Computed values

We ran SevenNet-0 (machine-learned potential) on trigonal Ga2CO (space group P3m1) (remark: without LO-TO splitting) and found that its ω_max(Γ) is 718 1/cm.
We ran DFT-PBEsol on NbCoCu (space group Imma) (+1.6% biaxial strain in the (001) plane) and found that its a-axis lattice constant is 4.753 Å, its lattice parameter b is 4.920 Å, its unit-cell edge length c is 6.643 Å, its density is 9.209 g/cm3, its mean nearest-neighbor separation is 2.504 Å and its minimum distance from Cu to its nearest neighbors is 2.377 Å.
We ran DFT-r2SCAN on orthorhombic Ge2CTe6 (space group C222) (remark: doubtful) and found that its density of states within about 0.2 eV of the Fermi energy is 0.099 states/eV per atom.
When trigonal In2AlP2As (space group P3m1) (at the lattice parameters of Ga2AlP2As) is calculated with WC, the theoretical band gap Eg is 0.7 eV.
When Ga2TeS (space group Fmmm) is calculated with DFT (LDA) (remark: doubtful: it includes the strain energy of another functional's geometry), the enthalpy of formation is -0.3 eV atom⁻¹.
When Ti2PtPdSi4 (space group Pm) is calculated with DFT-PBE, the density of states within about 0.2 eV of the Fermi energy is 0.442 states/eV per atom.
When rhombohedral BiSbSe3 (space group R3m) is calculated with PBE+D3(BJ), the C44 is 30.24 GPa.
Experiment gives BP (F-43m) a smallest direct gap of 4.25 eV (film, photo- and electroreflectance). When zinc-blende BP (space group F-43m) is calculated with B3LYP, the theoretical minimum direct band gap is 4.945 eV.
When orthorhombic sodium cobalt oxide (NaCoO2) (space group Pmmn) (uniaxially strained by +2% along [001]) is calculated with SCAN, the net magnetic moment μ is 0.5 Bohr magnetons per atom.
We ran DFT-PBE on tetragonal niobium arsenide (NbAs) (space group I41md) (at the lattice parameters of NbP) and found that its lowest zone-centre optic mode frequency (negative when imaginary) is 159.8 1/cm.
When HgGeNP (space group P-6m2) (on the lattice of HgSiNP) is calculated with rev-vdW-DF2, the mean nearest-neighbor separation is 2.192 Å and the mean bond length between the Ge site and its 3 nearest neighbours is 2.192 Å.
When Si5Ge2Sn3 (space group R3m) (at 3 GPa) is calculated with GFN1-xTB (tight binding), the atomic volume is 24 Å³ per atom.